Formula	Space group	System	measured	Functional	Remark	Result
PdAg3	Pm-3m	-	-	r²SCAN	-	theoretical band gap 0.00 eV
Sc2MgTl	Fm-3m	-	-	GGA-PBEsol	-	ΔHf -0.24 eV per atom
Cs2CdH4	I4/mmm	-	-	HSE	-	theoretical minimum direct band gap 3.04 eV
NaTa(BO3)2	R-3	-	-	HSE	without LO-TO splitting	highest Γ-point phonon frequency 1257 cm^-1
Sr3Rh(CN)3	P63/m	-	-	r²SCAN	-	net spin moment 0.00 Bohr magnetons per atom
Cd4Al6O12Te	I-43m	-	-	HSE	-	theoretical minimum direct band gap 3.89 eV; theoretical Eg^SOC 3.73 eV
Mg2SnO4	Pbam	-	-	r2SCAN, averaged at 300 K	-	average hole effective mass 1.889 m0
rutile SnO2	-	-	-	an optimally tuned hybrid (PBE-based)	-	tuned percentage of short-range HF exchange 25.4 %; quadratic spread of the Wannier function used to tune the functional 0.87 Å²
KSrPd2H4	P4/mmm	-	-	isotropic Eliashberg theory in PBEsol	-	superconducting critical temperature Tc from the isotropic Eliashberg equations 0.0 K
Ta2PdGe2	I4/mmm	-	-	r²SCAN	the magnetic order is undecided	net spin moment 0.09 Bohr magnetons per atom
VCrB4	R-3m	-	-	PET-MAD, harmonic (on a structure that the potential relaxed and DFT didn't)	-	MLIP-predicted lowest ω_opt(Γ) (< 0 if imaginary) 155 cm^-1; ω_max(Γ) (MLIP, no LO-TO splitting) 964 cm^-1; phonon ω_min over cell-doubling q (ML potential, < 0 if imaginary) 81 cm^-1; imaginary soft-mode frequency from an ML potential (most negative value, 0 if none) 0 cm^-1; highest phonon frequency from a machine-learned interatomic potential 1002 cm^-1; average vibrational frequency calculated with a machine-learned force field 521 cm^-1
Li2(OH)F	I4mm	-	-	r2SCAN+rVV10	-	mh* along the heaviest direction 11.94 m0; energy separation between the highest and second-highest valence bands at the VBM k-point 0.00 eV; smallest splitting between the lowest and next conduction bands near the conduction band minimum 4.50 eV; smallest energy separation to the next band among states near the valence band maximum 0.00 eV; avg. intralayer hole eff. mass 10.31 m0
anatase TiO2	-	-	band gap 3.2 eV (anatase)	HSE	-	theoretical band gap 3.59 eV
AuTh2N2	I4/mmm	-	-	r2SCAN, from the Fermi surface	-	direction-averaged plasma frequency 3.37 eV
ScAlCO	R-3m	-	-	optB86b-vdW	-	theoretical minimum direct band gap 1.20 eV
BaSrTi2O6	Amm2	-	BaSrTi2O6 (alloy, Pm-3m): band gap 3.46 eV (film, optical absorption edge)	DD-r2SCANH with spin-orbit coupling	-	theoretical band gap 3.94 eV
Cs2BiNb5O15	P4bm	-	-	r2SCAN, on the structure from HSE06, of the electrons alone, at long wavelengths	-	n (r²SCAN) 2.210; r2SCAN birefringence 0.168
CdS	P3m1	-	CdS (wurtzite, P63mc): band gap 2.42 eV (at Γ); CdS (wurtzite, zincblende): density 4.82 g/cm³ (300 K)	HSE06+D3	-	theoretical minimum direct band gap 1.83 eV; mass per unit volume 4.97 g/cm^3
Th3AlSi3H2	P-62m	-	-	the learned potential PET-MAD, at its own relaxed structure and not DFT's	-	MLIP-relaxed volume 20.20 Å³/atom; E_f (MLIP energies, MLIP-relaxed geometries) -0.608 eV per atom; MLIP energy above competing phases (MLIP-relaxed structures) 111 meV atom⁻¹
TiVN2	P6_3/mmc	-	-	r²SCAN	-	atomic volume 9.1 Å³/atom
Sr2Mg2Au	Immm	wavelength: 350, thickness: 10	-	PBEsol, from the optical spectrum	-	Drude plasma energy ħω_p 4.10 eV
Rb7CaLu6F27	Imm2	-	-	r²SCAN	without LO-TO splitting	highest Γ-point phonon frequency 545 cm^-1
Li3SnSb3Te7	R3	-	-	r2SCAN+rVV10	-	net spin moment 0.00 Bohr magnetons per atom
Ca3Ga2N4	C2/c	-	-	r²SCAN	-	high-frequency dielectric constant ε∞ 5.69; lowest Γ-point optical vibrational wavenumber 117 cm^-1; maximum phonon frequency ω_max at Γ (with NAC) 707 cm^-1